Task: estimate the PET-OMat-S (machine-learned potential) result for WGeSi (Cmcm).
Answer: VRH shear modulus G 137.0 GPa, Young's modulus (Voigt–Reuss–Hill average) 330.8 GPa, Poisson's ratio (Voigt–Reuss–Hill average) 0.207, v_L (polycrystal) 5.849 km/s, transverse elastic wave velocity in the polycrystal 3.554 km/s and θ_D from the mean sound velocity 479.2 K

Q: What does PBE give for a germanium-for-silicon substitution in Co2FeSi (Fm-3m) (dopant: Ge, 12.5%)?
A: The total magnetization of the cell is 44.82 μ_B and the largest on-site spin moment is 2.838 μ_B.

Q: What does vdW-DF-cx give for the (100) surface of ZrGa3 (I4/mmm) (9.7 Å film) (remark: doubtful: it includes the strain energy of another functional's geometry)?
A: The surface energy per unit area is 1.80 J/m².

Q: What does PBEsol give for TiTaC2(10-10) surface (R-3m) (film 5.4 angstroms in thickness)?
A: The surface energy per unit area is 4.17 J/m².

Q: What does r²SCAN+D3(BJ)-ATM give for CsCd4P3(11-20) surface (R-3m) (film 8.7 angstroms in thickness)?
A: The E_vac − E_CBM is 3.34 eV.

Q: What does rev-vdW-DF2 give for a sheet of Zr2TiSe6 (C2/m) (2L)?
A: The electron work function is 5.56 eV.

Q: What does PBEsol give for a neutral Si vacancy (next to 6 Co and 3 Ti) in TiCoSi (P31m) (27-atom cell)?
A: The near-Fermi-level density of states (DOS, window half-width ≈ 0.4 eV) is 0.792 states/eV per atom.

When undoped AgInO2 (3-layer polytype, R-3m) is measured, the band gap is 2.05 eV (powder, diffuse reflectance).
Task: estimate the r2SCAN result for a magnesium-for-indium substitution in delafossite AgInO2 (dopant: Mg, 25%).
Answer: computed maximum bandgap in the neighbourhood of the Fermi energy 1.360 eV and computed highest occupied to lowest unoccupied eigenvalue gap 0.000 eV